| Crystal | Space group | Case | Functional | Remark | Result | expt. |
|---|---|---|---|---|---|---|
| Ca(OH)2 | P-3m1, trigonal | - | DFT (r2SCAN) | - | calculated least direct gap 4.90 eV | - |
| A15 V3Sn | - | - | rVV10 | - | energy of formation -0.01 eV per atom | formation enthalpy = -66.9 kJ/mol (cubic, 298 K) |
| RbSn2Br5 (rubidium tin bromide) | I4/mcm, tetragonal | - | DFT (r2SCAN) | - | cohesive energy 2.90 eV per atom | - |
| BiO(IO3) | Pca21, orthorhombic | - | r2SCANh | - | lattice constant a 5.651 Å; lattice constant b 11.117 Å; lattice constant c 5.732 Å | a = 5.658, b = 11.039, c = 5.748 Å (296 K, diffraction, on the paper's own axes) |
| CaZn2P2 (calcium zinc phosphide) | P-3m1, trigonal | - | revPBE+D3 | - | lattice constant a 3.960 Å; lattice constant c 6.659 Å | a = 4.038, c = 6.836 Å (trigonal P-3m1 Zintl phase, powder X-ray diffraction refinement) |
| filled skutterudite CeFe4P12 | Im-3 | - | OFR2 | - | lattice constant a 7.756 Å | a = 7.791 Å (single crystal, 300 K, synchrotron X-ray azimuthal scan) |
| α-V2O5 | - | - | HSE06+D3 | - | calculated band gap 3.55 eV | band gap = 2.17 eV (n-type, bulk oxide) |
| B11 TiAg | P4/nmm, tetragonal | - | revPBE+D3 | - | volume 16.2 Å³ per atom | TiAg (P4/mmm): volume = 17.17 Å³/atom (diffraction) |
| Ta4AlC3 MAX phase | - | - | BEEF-vdW | - | bulk modulus 240 GPa | bulk modulus = 261 GPa (high-pressure X-ray diffraction) |
| hexagonal La2O2S | P-3m1, trigonal | at the r2SCAN geometry | LC-ωPBE | - | calculated least direct gap 9.32 eV | - |
| Gd3Ga5O12 | Ia-3d | - | DFT-PBEsol | - | energy of formation -2.59 eV per atom | - |
| β-K3AlF6 | I4/m, tetragonal | - | hybrid DFT (HSE06) | - | calculated least direct gap 8.67 eV | - |
| Ta3N5 | Cmcm | - | AM05 | - | lattice constant a 3.877 Å; lattice constant b 10.211 Å; lattice constant c 10.234 Å | a = 3.893, b = 10.264, c = 10.264 Å (diffraction, on the paper's own axes) |
| BaMnO3 (barium manganese oxide) | P63mc, hexagonal | - | LAK | in its own antiferromagnetic order | net moment 0.00 μB per atom | - |
| spinel CdCr2Se4 | Fd-3m | - | MS2 | - | spin moment of Cr 2.79 μB | - |
| D03 Fe3Ga | Fm-3m | - | hybrid DFT (HSE06) | - | lattice constant a 5.912 Å | a = 5.812 Å |
| forsterite (Mg2SiO4) | - | - | optB88-vdW | - | volume 10.5 Å³ per atom | volume = 10.33 Å³/atom (298 K, diffraction) |
| Gd2CuO4 (gadolinium copper oxide) | I4/mmm, tetragonal | - | DFT (r2SCAN) | - | cohesive energy 6.20 eV per atom | - |
| fergusonite LaNbO4 | C2/c | - | BLYP | of the electrons alone, at long wavelengths | refractive index 2.11; birefringence 0.0576 | refractive index = 2.2 (at 589 nm, greatest principal value) |
| Sc-Pb compound Sc5Pb3 | P63/mcm, hexagonal | - | optB86b-vdW | - | volume 23.9 Å³ per atom | volume = 23.90 Å³/atom (diffraction) |
| farringtonite Mg3(PO4)2 | - | - | RPBE | - | energy of formation -2.47 eV per atom | formation enthalpy = -3780 kJ/mol (powder, 298 K, tabulated thermochemical value) |
| rocksalt ThC | Fm-3m, cubic | - | revPBE | - | energy of formation -0.28 eV per atom | formation enthalpy = -29.6 kcal/mol (single crystal, 298 K) |
| rhombohedral PrAlO3 | - | - | PBE+D3 | - | bulk modulus 192 GPa | - |
| Sc-Al compound Sc2Al | P63/mmc, hexagonal | - | DFT-PBE | - | volume 21.3 Å³ per atom | - |
| zincblende AlP | - | at the r2SCAN geometry | r2SCANh | - | calculated band gap 2.41 eV | band gap = 2.45 eV (zincblende, 298 K, indirect) |
| RbSc(SeO3)2 | P63mc | - | vdW-DF-cx | - | energy of formation -1.82 eV per atom | - |
| KPb2Cl5 (potassium lead chloride) | P21/c, monoclinic | cell and ions relaxed in r2SCAN+rVV10 | hybrid DFT (HSE06) | it relaxed far from the starting structure | calculated least direct gap 4.73 eV | band gap = 4.79 eV (monoclinic) |
| C-type La2O3 | - | - | r2SCAN+rVV10 | - | cohesive energy 7.12 eV per atom | La2O3 (P-3m1): cohesive energy = 7.04 eV per atom |
| double perovskite Cs2NaBiCl6 | - | - | vdW-DF-cx | - | energy of formation -1.79 eV per atom | - |
| defect chalcopyrite HgGa2Se4 | - | - | revPBE+D3 | - | lattice constant a 5.696 Å; lattice constant c 10.791 Å | a = 5.715, c = 10.78 Å (defect chalcopyrite, 298 K) |
| α-Al2O3 | R-3c, rhombohedral | - | hybrid DFT (HSE06) | - | volume 8.5 Å³ per atom | volume = 8.50 Å³/atom (diffraction) |
| Magnéli phase Ti4O7 | - | - | r2SCANh | in its own antiferromagnetic order | net moment 0.00 μB per atom | - |